Simulation summary

1. zirconium tungsten telluride ZrWTe8 (P422, tetragonal), with the lattice vectors of TiWTe8: PBEsol (remark: without LO-TO splitting) highest phonon wavenumber at q = 0 (without LO–TO splitting) 212 1/cm
2. rock-salt barium monosulfide, -2% strain applied along the [001] axis: PBE (remark: without LO-TO splitting) highest phonon wavenumber at q = 0 (without LO–TO splitting) 165 1/cm [observed: unstrained BaS (Fm-3m): highest zone-centre phonon = 150 cm⁻¹ (infrared reflection TO mode)]
3. GeCSi10 (Cm, monoclinic), sheared by +3.38% between the [010] and [001] axes: PET-MAD-S 1.6 (machine-learned potential) (remark: without LO-TO splitting) highest phonon wavenumber at q = 0 (without LO–TO splitting) 670 1/cm
4. CdZnCl4 (I-4): PBEsol (remark: without LO-TO splitting) highest phonon wavenumber at q = 0 (without LO–TO splitting) 281 1/cm
5. YGa4N5 (Immm): MACE-MPA-0+D3(BJ) (machine-learned potential) (remark: without LO-TO splitting) highest phonon wavenumber at q = 0 (without LO–TO splitting) 622 1/cm
6. CuPt-ordered Ga2PAs (R3m, rhombohedral), -1.5% equibiaxial strain in (11-20): GFN1-xTB (tight binding) (remark: without LO-TO splitting) highest phonon wavenumber at q = 0 (without LO–TO splitting) 319 1/cm
7. HfGe3O8 (P-42m, tetragonal): r²SCAN (remark: without LO-TO splitting) highest phonon wavenumber at q = 0 (without LO–TO splitting) 854 1/cm
8. Ru-Cu compound RuCu3 (P4/mmm, tetragonal): PET-OMat-S (machine-learned potential) (remark: without LO-TO splitting) highest phonon wavenumber at q = 0 (without LO–TO splitting) 241 1/cm